DFT results

* ZnCdMgO3 in No. 8: HSE06@PBE computed band gap 2.30 eV
* CuZr in Pm-3m: GGA-PBEsol (remark: doubtful: the average over energy may be far from the value at the Fermi level itself, and can even change the other way) density of states within about 0.2 eV of the Fermi level 1.365 states/eV per atom
* Pb2CsCl5 in No. 140, 3 GPa: GLLB-SC computed smallest direct gap 6.073 eV
* beta-NaS in No. 194, -1.5% isotropic strain within the (11-20) plane: GGA-PBE hole mass (harmonic mean over directions) 0.919 m_e
* rutile SnO2 in No. 136, applied [100]–[001] shear of +3.6%: rigid-ion Morse (force field) (remark: without LO-TO splitting) highest zone-center phonon frequency 859 cm-1; vs measured: unstrained SnO2 (rutile, P42/mnm): highest zone-centre phonon 779.2 cm⁻¹ (powder, Raman)
* InGaAlAs3 in P3m1, +0.75% uniaxial strain along [11-20]: r²SCAN computed band gap 0.39 eV
* FeZr2B2 in No. 127, applied [001]–[100] shear of +3.6%: WC density of states within about 0.2 eV of the Fermi level 0.378 states/eV per atom, spin polarisation near the Fermi level -0.73 %, largest spin moment on one atom 0.422 μB
* cubic Sr2Si: HSE computed band gap 0.78 eV
* ordered LuIn1.5Ga1.5 in No. 25: GGA-PBE formation energy -0.37 eV/atom
* ordered Cd0.5Hg0.5Te in No. 156, uniaxial strain ε = +1.2% along [1-100]: GGA-PBE energy relative to the unstrained cell 0.465 meV/atom, uniaxial stress, positive in tension 0.411 GPa
* AlB3N3As in No. 25: r2SCAN+D3(BJ) (remark: doubtful) mean electron effective mass 0.62 m_e
* TaSi6C5Ge2 in No. 160: rev-vdW-DF2 density of states within about 0.4 eV of the Fermi level 0.298 states/eV per atom
* SnNbSr2O6 in No. 123: TPSS density of states within about 0.2 eV of the Fermi level 0.397 states/eV per atom
* NiCuSb2 in No. 164: r²SCAN density of states within about 0.2 eV of the Fermi level 0.359 states/eV per atom, mean Fermi velocity 7.576 10⁵ m/s
* SbBN2 in No. 38, lattice parameters set to AlBN2 values: rVV10 mean distance to the nearest neighbour 1.539 Å, mean distance from the Sb site to its 3 nearest neighbours 1.892 Å
* CdCl2 in No. 166: rev-vdW-DF2 volume 25.0 Å³/atom; vs measured: volume 24.94 Å³/atom (diffraction)
* ordered Sn0.5Ge0.25Si0.25S2 in No. 47: PBE+D3(BJ) density of states within about 0.4 eV of the Fermi level 0.155 states/eV per atom
* ordered Hf0.25Ti0.75O2 in No. 8, -1.5% biaxial (100) strain at constant perpendicular cell length: PW91 computed band gap 2.86 eV
* wurtzite MgTe in P63mc, at 1.5 GPa: GGA-PBE volume 33.1 Å³/atom; vs measured: MgTe (P63mc) at ambient pressure: volume 33.00 Å³/atom (diffraction)
* ordered In0.75Ga0.25P in No. 115, +1.6% biaxial (001) strain at constant perpendicular cell length: GGA-PBE computed smallest direct gap 0.406 eV; vs measured: In0.75Ga0.25P (P63mc): band gap 1.6 eV (nanostructure, 10 K, photoluminescence assigned to band-to-band emission)
* ordered Zr0.5Ti0.5Si0.5Ge0.5 in No. 47, uniaxial strain ε = +3% along [001]: GGA-PBEsol volume 16.7 Å³/atom
* HfTe2 in P63/mmc: rev-vdW-DF2 bulk modulus 31 GPa
* Pb2SnTiO6 in P21/c: GGA-PBE hole mass (harmonic mean over directions) 0.713 m_e
* Ge2SbScO5 in P3m1: rev-vdW-DF2 volume 14.8 Å³/atom